DFT results

[r²SCAN] Y5Pd2Tl (I4/mcm, no. 140): maximum local moment m_max = 0.05 μ_B, saturation magnetisation μ_0M_s = 0.04 T, abs((N_↑ − N_↓)/(N_↑ + N_↓)) at EF = 1 %
[PBE] Ni2Pt6Al (P-31m, no. 162): maximum local moment m_max = 0.53 μ_B, saturation magnetisation μ_0M_s = 0.00 T, abs((N_↑ − N_↓)/(N_↑ + N_↓)) at EF = 0.0 %, energy advantage of parallel spin alignment over the best alternative arrangement = -0.6 meV per magnetic atom
[r2SCAN+U] Sr2NiFeO6 (Fm-3m, no. 225): maximum local moment m_max = 3.23 μ_B, saturation magnetisation μ_0M_s = 0.49 T, abs((N_↑ − N_↓)/(N_↑ + N_↓)) at EF = 21 %, energy advantage of parallel spin alignment over the best alternative arrangement = 122 meV per magnetic atom; vs lab value: SrFe0.5Ni0.5O3 (alloy, Pm-3m): saturation moment per atom = 0.36 μB (5 K, SQUID magnetometry)
[r²SCAN] GdIr2 (Fd-3m, no. 227): maximum local moment m_max = 7.11 μ_B, saturation magnetisation μ_0M_s = 1.52 T, abs((N_↑ − N_↓)/(N_↑ + N_↓)) at EF = 14 %, energy advantage of parallel spin alignment over the best alternative arrangement = 18 meV per magnetic atom; vs lab value: saturation moment per atom = 2.3 μB (MgCu2 type, 0 K)
[r²SCAN] LaCo2B2C (I4/mmm): maximum local moment m_max = 1.21 μ_B, saturation magnetisation μ_0M_s = 0.00 T, abs((N_↑ − N_↓)/(N_↑ + N_↓)) at EF = 0.0 %, energy advantage of parallel spin alignment over the best alternative arrangement = -43 meV per magnetic atom
[r²SCAN] ReRhPd2Pt (P-3m1, no. 164) (remark: the magnetic order is undecided): maximum local moment m_max = 0.28 μ_B, saturation magnetisation μ_0M_s = 0.06 T, abs((N_↑ − N_↓)/(N_↑ + N_↓)) at EF = 19 %, energy advantage of parallel spin alignment over the best alternative arrangement = 0.0 meV per magnetic atom
[r²SCAN] YTiSi (P4/nmm, no. 129): maximum local moment m_max = 0.70 μ_B, saturation magnetisation μ_0M_s = 0.09 T, abs((N_↑ − N_↓)/(N_↑ + N_↓)) at EF = 31 %, energy advantage of parallel spin alignment over the best alternative arrangement = 38.3 meV per magnetic atom
[r²SCAN] VAlB (Cmcm, no. 63) (remark: the magnetic order is undecided): maximum local moment m_max = 0.20 μ_B, saturation magnetisation μ_0M_s = 0.08 T, abs((N_↑ − N_↓)/(N_↑ + N_↓)) at EF = 30 %, energy advantage of parallel spin alignment over the best alternative arrangement = 0.0 meV per magnetic atom
[r²SCAN] Pr2ThAl4 (Immm, no. 71) (remark: 4f moments left out): maximum local moment m_max = 0.18 μ_B, saturation magnetisation μ_0M_s = 0.07 T, abs((N_↑ − N_↓)/(N_↑ + N_↓)) at EF = 39 %, energy advantage of parallel spin alignment over the best alternative arrangement = 7 meV per magnetic atom
[r²SCAN] LaUO4 (R-3m, no. 166): maximum local moment m_max = 0.85 μ_B, saturation magnetisation μ_0M_s = 0.00 T, energy advantage of parallel spin alignment over the best alternative arrangement = -2 meV per magnetic atom
[r²SCAN] NiIr3 (Pm-3m, no. 221): maximum local moment m_max = 0.94 μ_B, saturation magnetisation μ_0M_s = 0.51 T, abs((N_↑ − N_↓)/(N_↑ + N_↓)) at EF = 10 %, energy advantage of parallel spin alignment over the best alternative arrangement = 27 meV per magnetic atom
[r²SCAN] Eu2YO4Br (R-3m, no. 166) (remark: the magnetic order is undecided): maximum local moment m_max = 5.90 μ_B, saturation magnetisation μ_0M_s = 1.02 T, energy advantage of parallel spin alignment over the best alternative arrangement = 1 meV per magnetic atom
[r²SCAN] PaIr3B2 (P6/mmm, no. 191) (remark: the magnetic order is undecided): maximum local moment m_max = 0.78 μ_B, saturation magnetisation μ_0M_s = 0.13 T, abs((N_↑ − N_↓)/(N_↑ + N_↓)) at EF = 12 %, energy advantage of parallel spin alignment over the best alternative arrangement = -3 meV per magnetic atom
[r2SCAN+U] BiMn2O6 (P-31m): maximum local moment m_max = 2.56 μ_B, saturation magnetisation μ_0M_s = 0.00 T, energy advantage of parallel spin alignment over the best alternative arrangement = -11 meV per magnetic atom
[r2SCAN+U] rhombohedral double perovskite La2NiMnO6: maximum local moment m_max = 2.73 μ_B, saturation magnetisation μ_0M_s = 0.50 T, energy advantage of parallel spin alignment over the best alternative arrangement = 25 meV per magnetic atom; vs lab value: La2NiMnO6 (P21/c): saturation moment per atom = 0.424 μB (polycrystal, magnetisation at 5 K and 5 T); La2NiMnO6 (double perovskite): ordered moment = 3 μB (ceramic, for Mn, neutron diffraction)
[r2SCAN+rVV10] HfZrSe (P4/nmm, no. 129) (remark: the magnetic order is undecided): maximum local moment m_max = 0.21 μ_B, saturation magnetisation μ_0M_s = 0.00 T, abs((N_↑ − N_↓)/(N_↑ + N_↓)) at EF = 0.0 %, energy advantage of parallel spin alignment over the best alternative arrangement = -0.6 meV per magnetic atom